Computed values

- ZrCuAl (#194): PBEsol volume 16.5 Å³/atom
- ZrMoSi4C6 (#25): PBEsol volume 11.6 Å³/atom
- SrAu3Ga2 (#191): MS1 volume 20.2 Å³/atom
- LiScIrP (#216): MS2 volume 13.9 Å³/atom
- GePSe (#2): r2SCAN+D3(BJ) volume 23.6 Å³/atom
- KCdIrH6 (F-43m): revTPSS volume 10.5 Å³/atom
- CaMgSeS (#38), uniaxial strain ε = -2.4% along [010]: HSE06 volume 23.6 Å³/atom
- Zr2Mo3Cr (R-3m): MACE-MPA-0 (machine-learned potential) volume 17.5 Å³/atom
- B3 beryllium telluride, uniaxial strain ε = +0.75% along [001]: MACE-MPA-0 (machine-learned potential) volume 23.2 Å³/atom
- LaAsO3 (#160): PBEsol volume 19.9 Å³/atom
- PdTeSe (#14), uniaxial strain ε = +0.8% along [010]: rVV10 volume 23.9 Å³/atom
- ZnO (zinc monoxide) (#136), uniaxial strain ε = +0.8% along [001]: PBEsol volume 12.3 Å³/atom; vs observed: unstrained ZnO (P63mc): volume = 11.90 Å³/atom (293 K, diffraction)